With TPSS, we obtain for tetragonal ZrCrN2 [P4/mmm] a net spin moment of 0.73 μB per atom.
Calculations on L10 NiPd [P4/mmm] (1 + 1 superlattice) with PBEsol yield a net spin moment of 0.54 μB per atom.
With PBE, we obtain for FeNiSeTe [P-6m2] (4 + 4 superlattice) a net spin moment of 0.55 μB per atom.
Calculations on HfVO4 [P-421m] (2 + 2 superlattice) with r2SCAN yield a net spin moment of 0.17 μB per atom.
Calculations on rhombohedral CoPt2Ni2 [R3m] with r2SCAN yield a net spin moment of 0.81 μB per atom.
Calculations on a two-dimensional structure of VS2 with LDA yield a net spin moment of 0.00 μB per atom.
Calculations on tetragonal TiVCo4Sn2 [P4/mmm] (1 + 1 superlattice) with rSCAN yield a net spin moment of 0.62 μB per atom.
With RPBE, we obtain for Cs2V2I3Br3 [P-6m2] (1 + 1 superlattice) a net spin moment of 0.60 μB per atom.
With LDA, we obtain for rhombohedral SnPbZrRuO6 [R3m] (2 + 2 superlattice) a net spin moment of 0.20 μB per atom.
With r2SCAN, we obtain for tetragonal DyLuPt2Bi2 [P-4m2] (1 + 1 superlattice) a net spin moment of 0.80 μB per atom.
With PBE, we obtain for cubic BaSrMnWO6 [F-43m] (1 + 1 superlattice) a net spin moment of 0.48 μB per atom.
Calculations on trigonal Pb2FeSe2Te [P3m1] with PBE yield a net spin moment of 0.62 μB per atom.
Calculations on Co2NiPtGe2Si2 [Pmm2] (1 + 1 superlattice) with PBE yield a net spin moment of 0.06 μB per atom.
Calculations on orthorhombic MnFeCo6 [Pmm2] (2 + 2 superlattice) with PBE (remark: doubtful) yield a net spin moment of 1.06 μB per atom.
Calculations on tetragonal FePdNi2 [P4/mmm] with PBEsol yield a net spin moment of 1.16 μB per atom.
With r2SCAN, we obtain for monoclinic VSnSe2S2 [P2/m] (2 + 2 superlattice) a net spin moment of 0.18 μB per atom.
With r2SCAN, we obtain for CrFeTe2 [Pmma] (1 + 1 superlattice) (remark: not the ground state) a net spin moment of 1.56 μB per atom.
Calculations on Cu2Sb-type MnAlGe [P4/nmm] with BLYP yield a net spin moment of 0.59 μB per atom. When MnAlGe (P4/nmm) is measured, the net moment is 0.567 μB/atom (extrapolated to 0 K, by magnetisation measurements, on a single crystal).
Calculations on trigonal FeCoNi [P3m1] with PBE yield a net spin moment of 1.60 μB per atom. In experiments on Fe0.3333Co0.3333Ni0.3333 (alloy, Fm-3m), the saturation moment per atom is 1.7 μB (5 K, SQUID magnetometry).
With PBE, we obtain for trigonal CoCuAl [P3m1] a net spin moment of 0.37 μB per atom.
Calculations on hexagonal Y2Fe2CuNi6Pt [P-6m2] (1 + 1 superlattice) with LDA (VWN) yield a net spin moment of 0.56 μB per atom.
With r2SCAN, we obtain for rhombohedral TiCrCoNiSb2 [R3m] (1 + 1 superlattice) a net spin moment of 0.50 μB per atom.
With PBE, we obtain for PtNi2Cu [P3m1] a net spin moment of 0.34 μB per atom.
Calculations on monoclinic TiWV2O8 [P2] (1 + 1 superlattice) with HSEsol yield a net spin moment of 0.33 μB per atom.